Simulation summary

In the lab, CuAlO2 (R-3m) at ambient pressure shows a volume of 10.04 Å³/atom (diffraction). According to CHGNet 0.3.0 (machine-learned potential), CuAlO2 [R3m] (at 1.5 GPa) has a cell volume per atom of 11.4 Å3/atom.

At the GGA-PBE level, orthorhombic Ni2Ge (-2.25% biaxial strain in the (001) plane) shows a cell volume per atom of 11.8 Å3/atom.

Experimentally, Pd (Fm-3m) has a volume of 14.75 Å³/atom (diffraction). According to r²SCAN, Pd [Fm-3m] has a cell volume per atom of 15.0 Å3/atom.

According to GGA-PBE, Ti2HfCN2 [Immm] (at 16 GPa) has a cell volume per atom of 10.0 Å3/atom.